DFT results

| Formula | Space group | Case | experiment | Theory | Remark | Result |
|---|---|---|---|---|---|---|
| SO₂ | Aea2, #41 | P = 6 GPa | - | r²SCAN | - | hole effective mass (harmonic mean over directions) 1.417 m₀ |
| CdBe₃S₃Te | R3m, #160 | - | - | N12 | - | hole effective mass (harmonic mean over directions) 0.454 m₀; Hill shear modulus 40.19 GPa; Young's modulus (Voigt–Reuss–Hill average) 101.8 GPa; C11 144.3 GPa; C12 55.75 GPa |
| kyanite (Al2SiO5) | P-1 | -2.4% uniaxial strain along [100], other dimensions held | - | r2SCAN+D4 | - | hole effective mass (harmonic mean over directions) 2.547 m₀ |
| SiO2 | P6322 | -2.4% uniaxial strain along [11-20], other dimensions held | - | PBEsol | doubtful: the cells may differ in a second way, such as a distortion that only some of them made, so their differences needn't come from the stated change | hole effective mass (harmonic mean over directions) 2.008 m₀; E_strain 1.356 meV per atom; uniaxial stress (tension positive) -0.984 GPa |
| tetragonal BiOBr | P4/nmm | -4.5% biaxial strain in the (001) plane | - | LDA | doubtful | hole effective mass (harmonic mean over directions) 1.388 m₀ |
| HfPd₂O₆ | P-31m, #162 | - | - | MS2 | - | hole effective mass (harmonic mean over directions) 1.405 m₀ |
| C₁₆H₈F₆O₆S₂ | P-1, #2 | P = 1.5 GPa | - | HSE06+D3 | doubtful | hole effective mass (harmonic mean over directions) 2.313 m₀ |
| ordered inverse spinel Zn₂TiO₄ | - | - | - | r²SCAN | doubtful | hole effective mass (harmonic mean over directions) 1.658 m₀ |
| Sr₂Nb₂O₇ | Cmc2₁, #36 | under uniaxial strain of -3% in the [100] direction | - | r²SCAN | - | hole effective mass (harmonic mean over directions) 2.160 m₀; uniaxial stress (tension positive) -5.785 GPa |
| Cd₂SnSiP₄ | I-4, #82 | - | - | r²SCAN | - | hole effective mass (harmonic mean over directions) 0.322 m₀ |
| Pb₂ZrO₂Se₂ | I4/mmm, #139 | - | - | SOGGA | - | hole effective mass (harmonic mean over directions) 0.256 m₀ |
| La4SeS3O4 | Cm | at 6 GPa | - | r²SCAN | doubtful | hole effective mass (harmonic mean over directions) 0.864 m₀ |
| W₃MoO₁₂ | I4mm, #107 | +2% equibiaxial strain in (110), other strain components zero | - | PBEsol | doubtful | hole effective mass (harmonic mean over directions) 1.671 m₀ |
| BeCu₂TiTe₄ | I-4, #82 | - | - | PBEsol | - | hole effective mass (harmonic mean over directions) 0.422 m₀ |
| ScSbSe₃ | - | two-dimensional structure | - | LAK | - | hole effective mass (harmonic mean over directions) 0.455 m₀ |
| C₂₀H₁₄S₂ | P2₁/c, #14 | P = 3 GPa | - | rVV10 | - | hole effective mass (harmonic mean over directions) 1.513 m₀ |
| La₂SnI₂ | R-3m, #166 | - | - | TPSS | doubtful: the gap is so narrow that the bands may be inverted | hole effective mass (harmonic mean over directions) 0.668 m₀ |
| W₄Se₅Te₃ | Cm, #8 | - | - | r2SCAN+D3(BJ) | - | hole effective mass (harmonic mean over directions) 0.982 m₀ |
| Cu₂MnSnS₄ | Fmm2, #42 | - | Cu2MnSnS4 (I-42m): ordered moment 4.28 μB (single crystal, for Mn, 2 K, single-crystal neutron diffraction) | r²SCAN | - | hole effective mass (harmonic mean over directions) 0.385 m₀; Hill shear modulus 25.44 GPa; Young's modulus (Voigt–Reuss–Hill average) 68.37 GPa; highest spin moment of any atom 4.298 μB; Hill-averaged Poisson ratio 0.344; vL (polycrystal) 4.935 km s⁻¹ |
| P₄S₉ | P2₁/c, #14 | - | - | r2SCAN+D4 | doubtful | hole effective mass (harmonic mean over directions) 3.147 m₀ |
| InAl4PAs4 | R3m | - | - | PBEsol | - | hole effective mass (harmonic mean over directions) 0.239 m₀ |
| TlInB₂O₆ | R-3, #148 | (11-20) in-plane biaxial strain of -1% | - | r²SCAN | - | hole effective mass (harmonic mean over directions) 1.405 m₀; E_strain 1.853 meV per atom; mean in-plane stress σ∥ (positive = tensile) -2.405 GPa |
| C₈H₆Se₂ | P2₁/c, #14 | lattice parameters set to C₈H₆S₂ values | - | optB88-vdW | - | hole effective mass (harmonic mean over directions) 3.184 m₀ |
| CO₂ | Pbcn, #60 | - | - | HSE06+D3 | doubtful | hole effective mass (harmonic mean over directions) 3.472 m₀ |
| C16H12N8Se2 | P-1 | at 1.5 GPa | - | LDA | - | hole effective mass (harmonic mean over directions) 2.798 m₀ |
| Rb₃PoF | Pm-3m, #221 | - | - | r²SCAN | - | hole effective mass (harmonic mean over directions) 0.601 m₀; Hill shear modulus 12.49 GPa; Young's modulus (Voigt–Reuss–Hill average) 30.82 GPa; C11 38.38 GPa; C12 9.74 GPa |
| Li₂MnCl₄ | I-42m, #121 | - | - | r²SCAN | doubtful | hole effective mass (harmonic mean over directions) 2.175 m₀ |
| ZnCoAl₄O₈ | F-43m, #216 | - | - | r2SCAN+rVV10 | - | hole effective mass (harmonic mean over directions) 4.217 m₀; highest spin moment of any atom 2.524 μB |
| corundum-type In₂O₃ | R-3c, #167 | under uniaxial strain of -1.5% in the [1-100] direction | - | BLYP | doubtful | hole effective mass (harmonic mean over directions) 1.545 m₀ |
| C4H6Cl10Ge4 | P-1 | - | - | LDA | - | hole effective mass (harmonic mean over directions) 1.777 m₀ |
| C₃₀H₃₆Br₂N₂O₄ | P-1, #2 | - | - | r2SCAN+D4 | - | hole effective mass (harmonic mean over directions) 3.389 m₀ |
| NaCl-type BaO | - | +4.5% shear deformation between [001] and [110] | - | AM05 | doubtful | hole effective mass (harmonic mean over directions) 0.996 m₀ |